compound; symmetry; system; theory; remark; result; measured
Cu3Ga2LaO6; C2/m; -; vdW-DF-cx; -; electron effective mass 0.51 m_e; -
ordered In0.5Ga0.5Bi; P3m1; -; revTPSS; doubtful: it includes the strain energy of another functional's geometry; formation enthalpy 0.12 eV/atom; -
ordered TiS0.5Se1.5; Pm; uniaxial strain ∥ [100]: -1.5%; rVV10; -; "near-Fermi-level density of states (DOS, window half-width ≈ 0.2 eV) 0.283 states/eV per atom; E_strained − E_unstrained 0.626 meV atom⁻¹; uniaxial stress (tension positive) -0.673 GPa"; -
ZrOsSi; P-62m; -; PBEsol; -; lowest zone-center optical phonon frequency (negative if imaginary) 98.02 cm-1; -
Ir9Nb2Ti; P-3m1; -; LDA; -; "near-Fermi-level density of states (DOS, window half-width ≈ 0.4 eV) 0.483 states/eV per atom; mixing energy relative to TiIr3 and NbIr3 in the Pm-3m structure -9.621 meV atom⁻¹"; -
Cu2InGaSe2Te2; C2; -; r2SCAN; -; volume 25.9 A^3/atom; -
MoN2Zn; P6_3/mmc; biaxially strained by +1.5% in the (10-10) plane; r2SCAN; without LO-TO splitting; top zone-centre optical mode 721 cm-1; -
Nb2Se7Sr2; Cmc2_1; -; r²SCAN50; -; calculated band gap Eg 2.20 eV; -
KBiO2; C2/c; +1% biaxial strain in the (010) plane; HSE06; -; calculated smallest direct gap 2.702 eV; -
Ba2CaO3; C2/c; -; r2SCAN; -; ε(0) 22.3; -
L12 TaRh3; Pm-3m; +1.2% uniaxial strain along [001]; r2SCAN; -; lowest zone-center optical phonon frequency (negative if imaginary) 119.2 cm-1; -
AcKTe2; P6_3/mmc; -; PBEsol; -; ε(0) 12.3; -
Li2CdI4; C2/m; -; LC-ωPBE; -; "calculated smallest direct gap 8.308 eV; Hill-averaged shear modulus GH 6.97 GPa; aggregate Young's modulus Y (VRH) 18.25 GPa; VRH Poisson's ratio 0.309; aggregate compressional wave velocity VP 2.367 km/s; transverse wave speed cT in a polycrystalline solid 1.244 km/s"; -
wurtzite GaSb; P6_3mc; -; LMBJ; -; calculated band gap Eg 0.72 eV; GaSb (P63mc): band gap = 0.84 eV (nanostructure, monochromated valence EELS onset)
AlH6NaSr; F-43m; -; HSE06; -; volume 11.2 A^3/atom; -
IrRh3; I4/mmm; -; HSE06; -; volume 13.6 A^3/atom; -